DFT results

We ran Stillinger-Weber (force field) on Cd5Zn3S7Se (No. 160) (remark: without LO-TO splitting) and found that its top optical phonon is 444 cm-1. When Lu2YN3 (lutetium yttrium nitride) (No. 71) is calculated with DFT-r2SCAN (remark: without LO-TO splitting), the top optical phonon is 521 cm-1. We ran DFT-PBE on BaAl2HfO6 (P4/mmm) (remark: without LO-TO splitting) and found that its top optical phonon is 847 cm-1. In experiments on WS2 (P63/mmc), the highest zone-centre phonon is 438 cm⁻¹ (at 300 K, by infrared reflectance, on a pressed pellet). When WS2 (tungsten sulfide) (No. 194) (-1.2% biaxial strain in the (0001) plane) is calculated with r²SCAN+D3(BJ)-ATM (remark: without LO-TO splitting), the top optical phonon is 448 cm-1. We ran DFT (LDA) on hcp Cd (at 4 GPa) (remark: without LO-TO splitting) and found that its top optical phonon is 132 cm-1. We ran DFT-PBEsol on GeSi2 (No. 119) (-0.5% biaxial strain in the (001) plane) (remark: without LO-TO splitting) and found that its top optical phonon is 481 cm-1. When Pd3Ru (Pm-3m) is calculated with SevenNet-l3i5 (machine-learned potential) (remark: without LO-TO splitting), the top optical phonon is 196 cm-1. When CaTa2O6 (calcium tantalum oxide) (No. 136) is calculated with MACE-MPA-0 (machine-learned potential) (remark: without LO-TO splitting), the top optical phonon is 865 cm-1. Experimentally, Al4C3 (R-3m) has a highest zone-centre phonon of 864 cm⁻¹ (the highest of six Raman-active modes, at room temperature, by Raman spectroscopy, on a powder). When rhombohedral Al4C3 (-1.5% biaxial strain in the (0001) plane) is calculated with CHGNet 0.3.0 (machine-learned potential) (remark: without LO-TO splitting), the top optical phonon is 719 cm-1. We ran DFT-PBE on HgMg3S3Se (No. 156) (remark: without LO-TO splitting) and found that its top optical phonon is 359 cm-1. We ran DFT-PBEsol on SnSiO4 (No. 65) (remark: without LO-TO splitting) and found that its top optical phonon is 827 cm-1. We ran SevenNet-l3i5 (machine-learned potential) on Ag2GeO3 (Cmc21) (remark: without LO-TO splitting) and found that its top optical phonon is 722 cm-1. When 1T-SnSe2 (P-3m1) (+2% biaxial strain in the (0001) plane) is calculated with DFT (LDA) (remark: without LO-TO splitting), the top optical phonon is 233 cm-1. When GeO2 (P42/mnm) is measured, the highest zone-centre phonon is 873 cm⁻¹ (rutile-type, 300 K, micro-Raman spectroscopy). We ran DFT-r2SCAN on rutile GeO2 (No. 136) (remark: without LO-TO splitting) and found that its top optical phonon is 853 cm-1. When HfSiSe (P4/nmm) (+2% biaxial strain in the (001) plane) is calculated with DFT-PBEsol (remark: without LO-TO splitting), the top optical phonon is 333 cm-1. In the lab, AlN (F-43m) shows a highest zone-centre phonon of 646 cm⁻¹ (film, infrared spectroscopic ellipsometry). When wurtzite AlN (P63mc) (-1% biaxial strain in the (0001) plane) is calculated with MEAM (force field) (remark: without LO-TO splitting), the top optical phonon is 823 cm-1. We ran MACE-MPA-0 (machine-learned potential) on Mg2ZrTiO6 (I4/m) (remark: without LO-TO splitting) and found that its top optical phonon is 885 cm-1. We ran DFT-PBE on B2 CoAl (at 5 GPa) (remark: without LO-TO splitting) and found that its top optical phonon is 343 cm-1. When Bi2S3 (R-3m) is calculated with rev-vdW-DF2 (remark: without LO-TO splitting), the top optical phonon is 259 cm-1. We ran MACE-MPA-0 (machine-learned potential) on ScTaIr6B (scandium tantalum iridium boride) (No. 216) (remark: without LO-TO splitting) and found that its top optical phonon is 687 cm-1. Experiment gives CuInSe2 (I-42d) a highest zone-centre phonon of 212 cm⁻¹ (unpolarised far-infrared reflectivity). We ran DFT (LDA) on CuInSe2 (copper indium selenide) (No. 156) (remark: without LO-TO splitting) and found that its top optical phonon is 226 cm-1. When La2PbSnO6 (lanthanum lead tin oxide) (No. 148) is calculated with MACE-MPA-0+D3(BJ) (machine-learned potential) (remark: without LO-TO splitting), the top optical phonon is 571 cm-1. When Bi2ScFeO6 (bismuth scandium iron oxide) (No. 146) is calculated with SevenNet-l3i5 (machine-learned potential) (remark: without LO-TO splitting), the top optical phonon is 612 cm-1. We ran DFT-PBEsol on Sr2InTaO6 (strontium indium tantalum oxide) (No. 87) (remark: without LO-TO splitting) and found that its top optical phonon is 815 cm-1.